DFT results

Li3AgC4 [R32]
functional: DFT-r2SCAN
mean atomic volume: 13 Å³ per atom

Be2As2O7 [Pm]
functional: r²SCAN+rVV10
mean atomic volume: 12 Å³ per atom

LiAgO2 [P42/mmc]
functional: DFT-r2SCAN
mean atomic volume: 12 Å³ per atom

CuCrF6 [P-31c]
functional: r²SCAN+U
mean atomic volume: 11 Å³ per atom

AgCuSe [C2/m]
functional: r²SCAN+rVV10
mean atomic volume: 19 Å³ per atom
observed: AgCuSe (Pmmn): volume 17.57 Å³/atom (diffraction)

TiNiIn2 [Cmcm]
functional: DFT-r2SCAN
mean atomic volume: 18 Å³ per atom

Ac3SbS3 [R3c]
functional: r²SCAN+rVV10
mean atomic volume: 29 Å³ per atom

LiTiCl3 [P6_322]
functional: r²SCAN+U
mean atomic volume: 21 Å³ per atom

K3Mn2OsH9 [P63/mmc]
functional: r²SCAN+rVV10
mean atomic volume: 15 Å³ per atom

Eu4Be3Ge3F2 [R3m]
functional: DFT-r2SCAN
mean atomic volume: 19 Å³ per atom

YAlMoO6 [P2_1]
functional: DFT-PBE
mean atomic volume: 16 Å³ per atom

ReC (rhenium monocarbide) [Pmma]
functional: DFT-PBE
mean atomic volume: 14 Å³ per atom